Computed values

Q: What does DFT (PBEsol) give for Au2AgGe in P-6m2 (remark: doubtful)?
A: The volume is 19.3 Å³/atom.

Q: What does DFT (PBEsol) give for ScPb2TaSe6 in Fm-3m?
A: The formation energy per atom is -0.56 eV per atom.

Task: estimate the MACE-MPA-0 (machine-learned potential) result for Bi$_{2}$O$_{2}$Se in I4/mmm (+1.6% (001) biaxial strain) (remark: without LO-TO splitting).
Answer: highest optical phonon frequency at Γ 400 1/cm

Q: What does DFT (PBE) give for SnSO$_{5}$ in Pnma?
A: The minimum optical phonon frequency ω$_{min}$ at the Γ point (imaginary modes negative) is -215.4 1/cm.

Q: What does DFT (PBE) give for NaNO2 in Imm2 (+3% shear strain between [001] and [100])?
A: The computed direct band gap is 2.559 eV.
Experimentally, unstrained NaNO2 (Imm2) has an optical gap of 3.22 eV (77 K, optical absorption onset).

Q: What does DFT (PBE) give for TaSi$_{3}$C$_{4}$ in P3m1 (under uniaxial strain of -3% in the [11$\bar{2}$0] direction)?
A: The density of electronic states g(E) within roughly 0.4 eV on either side of the Fermi level is 0.160 states/eV per atom, the E$_{strain}$ is 12.67 meV atom⁻¹ and the stress along the uniaxial loading direction (positive for tension) is -12.05 GPa.

Q: What does vdW-DF give for ScPb$_{2}$NbO$_{6}$ in Amm2?
A: The volume is 14.9 Å³/atom.

Q: What does DFT (PBE) give for Ge$_{3}$Si$_{3}$N$_{8}$ in Imm2?
A: The lattice parameter along the a axis is 5.681 Å, the lattice constant b is 5.705 Å, the cell parameter along the c axis is 8.054 Å, the density is 5.270 g/cm³, the average nearest-neighbor distance ⟨d$_{NN}$⟩ is 1.870 Å and the minimum distance from Ge to its nearest neighbors is 1.870 Å.